Computed values

Crystal; Symmetry; System; Functional; Result; lab value
CsSnTeS₂; P1; -; r2SCAN-L; E_f -0.73 eV atom⁻¹; -
TiMoAlN; P6̄m2; -; MS-B86bl; V/N 13.2 A^3/atom; -
moganite (SiO₂); C2/c; biaxial ε∥ = +3%, (100) plane; r2SCAN meta-GGA; V/N 13.4 A^3/atom; unstrained SiO2 (C2/c): volume 12.67 Å³/atom (298 K, diffraction)
HfNbCN; P-6m2; -; DFT-LDA; calculated band gap 0.00 eV; -
LaHBr₂; R3m; -; TASK; electron effective mass m* 4.81 m0; -
BaMg₂SbBi; P3m1; -; DFT-LDA; "elastic stiffness coefficient c13 24.26 GPa; elastic stiffness coefficient c33 69.26 GPa; elastic stiffness coefficient c44 29.43 GPa; ν (Hill average) 0.238; vL (polycrystal) 3.708 km s⁻¹; transverse acoustic velocity vT in polycrystalline form 2.175 km s⁻¹"; -
In2AlGaNAs3; Cm; -; DFT (PBEsol); V/N 21.5 A^3/atom; -
FrRbNa₂OBr₂; I4mm; -; r2SCAN meta-GGA; electron effective mass m* 0.34 m0; -